[PET-OMat-S (machine-learned potential)] monoclinic Al3InN4 [Cm], +1.5% [010] uniaxial strain: volume per atom = 12.0 Å^3/atom
[PET-OMat-S (machine-learned potential)] rhombohedral Zr3TaC4 [R-3m]: volume per atom = 12.5 Å^3/atom
[rigid-ion Morse (force field)] orthorhombic Mg2ZnO3 [Immm], under biaxial strain of -1% in the (010) plane: volume per atom = 9.3 Å^3/atom
[PET-OMAD-S+D3(BJ) (machine-learned potential)] tetragonal PbBi2Nb2O9, at p = 16 GPa: volume per atom = 11.8 Å^3/atom [experiment: PbBi2Nb2O9 (I4/mmm) at ambient pressure: volume 13.78 Å³/atom (diffraction)]
[PET-MAD-S 1.6 (machine-learned potential)] trigonal CoIr2Si6 [P-3m1], +2% [1-100] uniaxial strain: volume per atom = 14.4 Å^3/atom
[DFT-PBEsol] orthorhombic FeCoPtNi [Pmmm]: volume per atom = 11.9 Å^3/atom
[DFT-PBE] cubic Li3SrAlTe4 [P-43m], under biaxial strain of -1% in the (001) plane: volume per atom = 31.5 Å^3/atom
[BLYP] rhombohedral TlBiS2 [R-3m]: volume per atom = 30.0 Å^3/atom [experiment: volume 26.59 Å³/atom (295 K, diffraction)]
[DFT-PBE] Nb [Fm-3m]: volume per atom = 18.7 Å^3/atom [experiment: Nb (Im-3m): volume 18.07 Å³/atom (diffraction)]
[RPBE] tetragonal ScBa2BiO6 [P4/mmm]: volume per atom = 16.2 Å^3/atom
[PET-MAD-S 1.6 (machine-learned potential)] cubic Ge2ZrTiO6 [Fm-3m]: volume per atom = 12.7 Å^3/atom
[rigid-ion Morse (force field)] monoclinic MgGeO3 [C2/m]: volume per atom = 11.1 Å^3/atom [experiment: MgGeO3 (C2/c): volume 10.88 Å³/atom (293 K, diffraction)]
[DFT (LDA)] monoclinic Ta2W2CN3 [Cm]: volume per atom = 12.2 Å^3/atom
[DFT-r2SCAN] HfNb2N3 [I4/mmm]: volume per atom = 11.1 Å^3/atom
[rigid-ion Morse (force field)] cubic SnGeO4 [F-43m]: volume per atom = 24.7 Å^3/atom
[DFT-r2SCAN] AuTe2I [Pmma]: volume per atom = 32.0 Å^3/atom [experiment: volume 30.24 Å³/atom (diffraction)]
[PET-MAD-S 1.6 (machine-learned potential)] tetragonal CsPbBr2I [P4/mmm], -1.6% [110] uniaxial strain: volume per atom = 44.5 Å^3/atom
[CHGNet 0.3.0 (machine-learned potential)] triclinic ZrHfTi2O8 [P-1], under biaxial strain of +1% in the (001) plane: volume per atom = 11.9 Å^3/atom
[DFT-PBE] hexagonal LiCuS [P63/mmc], under biaxial strain of +2% in the (0001) plane: volume per atom = 15.5 Å^3/atom
[DFT (LDA)] Al2InGaS6 [R3]: volume per atom = 18.0 Å^3/atom
[PET-OMAD-S (machine-learned potential)] rhombohedral Sn2SSe [R-3m]: volume per atom = 24.9 Å^3/atom
[PET-OMat-S (machine-learned potential)] Ag5In4Sn [Cm] (remark: doubtful: it relaxed to a cell whose proportions differ from the given one's by over 8%): volume per atom = 22.4 Å^3/atom
[DFT (LDA)] TiLi2Al [Fm-3m]: volume per atom = 14.0 Å^3/atom
[MACE-MPA-0+D3(BJ) (machine-learned potential)] hexagonal AlB3N4 [P-6m2], at p = 4 GPa: volume per atom = 9.6 Å^3/atom
[DFT-PBE] monoclinic Ti5SnN6 [C2/m], under biaxial strain of +4.5% in the (001) plane: volume per atom = 10.8 Å^3/atom
[DFT-PBEsol] Ga4Al2N3P3 [Cm], -3% biaxial strain in the (100) plane: volume per atom = 14.7 Å^3/atom
[PET-MAD-S 1.6 (machine-learned potential)] hexagonal TaP [P-62m]: volume per atom = 18.0 Å^3/atom
[DFT-PBE] B1 YN, +1.6% [110] uniaxial strain: volume per atom = 14.8 Å^3/atom [experiment: unstrained YN (Fm-3m): volume 14.65 Å³/atom (diffraction)]
[DFT-PBE] Nd2SbO2 [I4/mmm]: volume per atom = 21.6 Å^3/atom
[DFT-PBEsol] tetragonal ZrSi4C5 [I-4]: volume per atom = 11.4 Å^3/atom
[DFT-PBEsol] orthorhombic Ta2O5 [Cmmm], +0.8% [100] uniaxial strain: volume per atom = 13.9 Å^3/atom [experiment: unstrained Ta2O5 (Pmmm): volume 12.73 Å³/atom (diffraction)]
[SevenNet-0 (machine-learned potential)] monoclinic MgSiO3 [C2/m], +1.5% [010] uniaxial strain: volume per atom = 10.4 Å^3/atom [experiment: unstrained MgSiO3 (Pbca): volume 10.41 Å³/atom (diffraction)]